{"formula": "TiGeSi", "sg": "Fdd2", "case": "-0.8% biaxial strain in the (001) plane", "xc": "DFT (PBEsol)", "lattice parameter along the a axis [angstrom]": 4.844, "unit cell dimension b [angstrom]": 8.561, "cell parameter along the c axis [angstrom]": 8.368, "calculated density [g/cm^3]": 5.688, "mean nearest-neighbour distance [angstrom]": 2.553, "shortest bond length from Ge to its first coordination sphere [angstrom]": 2.555}
{"formula": "Pb3S2Se", "sg": "Immm", "case": "+1.5% uniaxial strain along [100]", "xc": "DFT (PBEsol)", "lattice parameter along the a axis [angstrom]": 4.281, "unit cell dimension b [angstrom]": 5.974, "cell parameter along the c axis [angstrom]": 12.55, "calculated density [g/cm^3]": 7.912, "mean nearest-neighbour distance [angstrom]": 2.963, "shortest bond length from Pb to its first coordination sphere [angstrom]": 2.954}
{"formula": "cubic Mn3Ga", "sg": "Fm-3m", "case": "ISPIN = 1", "xc": "DFT (PBEsol)", "lattice parameter along the a axis [angstrom]": 5.618, "calculated density [g/cm^3]": 8.785, "mean nearest-neighbour distance [angstrom]": 2.433, "experimental value": "Mn3Ga (D0_3, Fm-3m): a = 5.91 Å (cubic, out-of-plane parameter, film on V (001)); Mn3Ga (tetragonal, I4/mmm): density 7184 kg/m³ (300 K, from X-ray cell)"}
{"formula": "CaCl2", "sg": "P42/mnm", "case": "at 6 GPa", "xc": "DFT (r2SCAN)", "lattice parameter along the a axis [angstrom]": 6.123, "cell parameter along the c axis [angstrom]": 4.027, "calculated density [g/cm^3]": 2.441, "mean nearest-neighbour distance [angstrom]": 2.609, "shortest bond length from Cl to its first coordination sphere [angstrom]": 2.609, "longest center-to-vertex distance in the Cl coordination polyhedron [angstrom]": 2.648, "experimental value": "CaCl2 (Pnnm) at ambient pressure: density 2.15 g/cm³ (given as specific gravity)"}
{"formula": "GeSi4C4Sn", "sg": "P3m1", "case": "+0.75% biaxial strain in the (0001) plane", "xc": "rev-vdW-DF2", "lattice parameter along the a axis [angstrom]": 3.115, "cell parameter along the c axis [angstrom]": 16.17, "calculated density [g/cm^3]": 4.296, "mean nearest-neighbour distance [angstrom]": 1.995, "shortest bond length from Ge to its first coordination sphere [angstrom]": 2.501, "longest center-to-vertex distance in the Ge coordination polyhedron [angstrom]": 2.501}
{"formula": "YScO3", "sg": "P63/mmc", "case": "+0.8% uniaxial strain along [1-100]", "xc": "DFT (PBE)", "lattice parameter along the a axis [angstrom]": 3.601, "cell parameter along the c axis [angstrom]": 12.36, "calculated density [g/cm^3]": 4.376, "mean nearest-neighbour distance [angstrom]": 2.119, "shortest bond length from O to its first coordination sphere [angstrom]": 2.071, "longest center-to-vertex distance in the O coordination polyhedron [angstrom]": 2.316, "experimental value": "unstrained YScO3 (perovskite, Pnma): density 4.931 g/cm³ (from unit-cell volume)"}
{"formula": "Gd3Co3C", "sg": "Fd-3m", "xc": "PBE+U", "lattice parameter along the a axis [angstrom]": 12.69}
{"formula": "Ga2HfZrP4F2", "sg": "Imm2", "case": "P = 2 GPa", "xc": "DFT (PBEsol)", "lattice parameter along the a axis [angstrom]": 3.776, "unit cell dimension b [angstrom]": 14.85, "cell parameter along the c axis [angstrom]": 6.550, "calculated density [g/cm^3]": 5.163, "mean nearest-neighbour distance [angstrom]": 2.311, "shortest bond length from F to its first coordination sphere [angstrom]": 2.180}
{"formula": "In5AlP4As2", "sg": "Cm", "case": "biaxial ε_∥ = +1%, (001) plane", "xc": "DFT (PBEsol)", "lattice parameter along the a axis [angstrom]": 21.84, "unit cell dimension b [angstrom]": 4.197, "cell parameter along the c axis [angstrom]": 7.161, "calculated density [g/cm^3]": 4.703, "mean nearest-neighbour distance [angstrom]": 2.512, "shortest bond length from As to its first coordination sphere [angstrom]": 2.484}
{"formula": "W2Mo", "sg": "Fmmm", "case": "+3% uniaxial strain along [100]", "xc": "DFT (PBE)", "lattice parameter along the a axis [angstrom]": 3.272, "unit cell dimension b [angstrom]": 4.466, "cell parameter along the c axis [angstrom]": 13.35, "calculated density [g/cm^3]": 15.78, "mean nearest-neighbour distance [angstrom]": 2.759, "shortest bond length from W to its first coordination sphere [angstrom]": 2.759}
{"formula": "Sr4VMo2O12", "sg": "P-1", "xc": "PBE+U", "lattice parameter along the a axis [angstrom]": 5.602, "unit cell dimension b [angstrom]": 5.608, "cell parameter along the c axis [angstrom]": 9.555}
{"formula": "Li2PbGeS4", "sg": "I-4", "case": "biaxial ε_∥ = -1%, (001) plane", "xc": "DFT (PBEsol)", "lattice parameter along the a axis [angstrom]": 5.701, "cell parameter along the c axis [angstrom]": 11.61, "calculated density [g/cm^3]": 3.715, "mean nearest-neighbour distance [angstrom]": 2.367, "shortest bond length from Li to its first coordination sphere [angstrom]": 2.433, "longest center-to-vertex distance in the Li coordination polyhedron [angstrom]": 2.535, "experimental value": "unstrained Li2PbGeS4 (tetragonal, I-42m): density 4.244 g/cm³ (173 K, calculated from X-ray cell)"}
{"formula": "PbSrTi2O6", "sg": "Fm-3m", "xc": "DFT (PBEsol)", "lattice parameter along the a axis [angstrom]": 7.813, "calculated density [g/cm^3]": 6.776, "mean nearest-neighbour distance [angstrom]": 2.115}
{"formula": "SrNi2Ge2", "sg": "I4/mmm", "xc": "DFT (PBEsol)", "lattice parameter along the a axis [angstrom]": 4.132, "cell parameter along the c axis [angstrom]": 10.16, "calculated density [g/cm^3]": 6.705, "mean nearest-neighbour distance [angstrom]": 2.530, "experimental value": "a = 4.16, c = 10.187 Å (ThCr2Si2-type body-centered tetragonal, X-ray powder diffraction)"}
{"formula": "ordered Ga0.5Al0.5P", "sg": "P-4m2", "xc": "DFT (PBEsol)", "lattice parameter along the a axis [angstrom]": 3.859, "cell parameter along the c axis [angstrom]": 5.452, "calculated density [g/cm^3]": 3.245, "mean nearest-neighbour distance [angstrom]": 2.362}
{"formula": "CuAgBr2", "sg": "R3m", "case": "-1% [0001] uniaxial strain", "xc": "DFT (PBEsol)", "lattice parameter along the a axis [angstrom]": 4.086, "cell parameter along the c axis [angstrom]": 20.84, "calculated density [g/cm^3]": 5.476, "mean nearest-neighbour distance [angstrom]": 2.478, "shortest bond length from Cu to its first coordination sphere [angstrom]": 2.422, "longest center-to-vertex distance in the Cu coordination polyhedron [angstrom]": 2.459}
{"formula": "TaWAl6", "sg": "P-6m2", "xc": "DFT (PBEsol)", "lattice parameter along the a axis [angstrom]": 5.558, "cell parameter along the c axis [angstrom]": 4.604, "calculated density [g/cm^3]": 7.101, "mean nearest-neighbour distance [angstrom]": 2.772}
{"formula": "Na2TaNbO6", "sg": "R3", "case": "P = 4 GPa", "xc": "DFT (r2SCAN)", "lattice parameter along the a axis [angstrom]": 5.437, "cell parameter along the c axis [angstrom]": 13.55, "calculated density [g/cm^3]": 5.972, "mean nearest-neighbour distance [angstrom]": 1.994, "average of the 6 shortest interatomic distances from the Na site [angstrom]": 2.440}
{"formula": "RuFe6", "sg": "C2/m", "case": "+1.5% uniaxial strain along [010]", "xc": "DFT (PBEsol)", "lattice parameter along the a axis [angstrom]": 16.17, "unit cell dimension b [angstrom]": 4.056, "cell parameter along the c axis [angstrom]": 2.467, "calculated density [g/cm^3]": 8.991, "mean nearest-neighbour distance [angstrom]": 2.416, "shortest bond length from Ru to its first coordination sphere [angstrom]": 2.467}
{"formula": "GdPd4B4", "sg": "P42/nmc", "xc": "PBE+U", "lattice parameter along the a axis [angstrom]": 5.407, "cell parameter along the c axis [angstrom]": 7.682}
{"formula": "Ti2HfCN2", "sg": "Imm2", "case": "+0.5% uniaxial strain along [100]", "xc": "DFT (PBEsol)", "lattice parameter along the a axis [angstrom]": 3.096, "unit cell dimension b [angstrom]": 4.329, "cell parameter along the c axis [angstrom]": 9.237, "calculated density [g/cm^3]": 8.430, "mean nearest-neighbour distance [angstrom]": 2.137, "shortest bond length from Ti to its first coordination sphere [angstrom]": 2.116}
{"formula": "KHg2", "sg": "Imma", "case": "+2.4% [100] uniaxial strain", "xc": "DFT (PBE)", "remark": "doubtful", "lattice parameter along the a axis [angstrom]": 5.499, "unit cell dimension b [angstrom]": 8.166, "cell parameter along the c axis [angstrom]": 9.266, "mean nearest-neighbour distance [angstrom]": 3.330, "shortest bond length from Hg to its first coordination sphere [angstrom]": 3.169, "longest center-to-vertex distance in the Hg coordination polyhedron [angstrom]": 3.251, "experimental value": "KHg2 (Imma): a = 5.16, b = 8.1, c = 8.77 Å (diffraction, on the paper's own axes)"}
{"formula": "Sr3HfTiO7", "sg": "I4mm", "case": "-1.5% uniaxial strain along [001]", "xc": "DFT (PBEsol)", "lattice parameter along the a axis [angstrom]": 4.020, "cell parameter along the c axis [angstrom]": 20.14, "calculated density [g/cm^3]": 6.136, "mean nearest-neighbour distance [angstrom]": 2.111, "shortest bond length from O to its first coordination sphere [angstrom]": 1.899, "longest center-to-vertex distance in the O coordination polyhedron [angstrom]": 2.066}
{"formula": "HfWRu2", "sg": "Pmmm", "xc": "DFT (PBEsol)", "lattice parameter along the a axis [angstrom]": 3.014, "unit cell dimension b [angstrom]": 3.360, "cell parameter along the c axis [angstrom]": 6.143, "calculated density [g/cm^3]": 15.07, "mean nearest-neighbour distance [angstrom]": 2.715}